First-principles data

Within GFN1-xTB (tight binding), SnSi7C8 [P3m1] is found to have a calculated bandgap of 1.76 eV.

Within MACE-MPA-0 (machine-learned potential), tetragonal Sr2ZrRuO6 [I4/m] (+1% uniaxial strain along [001]) is found to have a strain energy Es of 0.939 meV/atom and a σ_uniaxial (tensile > 0) of 2.218 GPa.

monoclinic ordered Ge2.5Sn0.5N4 [Pm] was studied in PBE, where its ρ_calc equals 5.252 g cm⁻³, its nearest-neighbor distance averaged over all atoms equals 1.867 Å, its cell parameter a equals 8.198 Å, its lattice parameter b equals 3.170 Å, its unit-cell edge length c equals 8.284 Å and its interaxial angle β in the conventional cell equals 119.3 deg.

Within PBE, Rb2Hf2O5 [P4/mmm] (remark: doubtful: it includes the strain energy of another functional's geometry) is found to have an E_form of -2.67 eV atom⁻¹.

rhombohedral ordered Ta0.4Nb0.6P [R-3m] was studied in PBEsol, where its volume equals 15.8 Å³ per atom.

Within PBEsol, cubic CoCuRh4O8 [F-43m] is found to have a magnetization M of 0.26 μB per atom.

In experiments on Bi2Se3 (R-3m), the bulk modulus is 32.9 GPa (powder, equation-of-state fit). Within GFN1-xTB (tight binding), alpha-Bi2Se3 is found to have a bulk modulus K of 45 GPa.

Within optB86b-vdW, tetragonal La2NiIn5Ga5 [I-4m2] is found to have a density of states within about 0.4 eV of the Fermi energy of 0.393 states/eV per atom.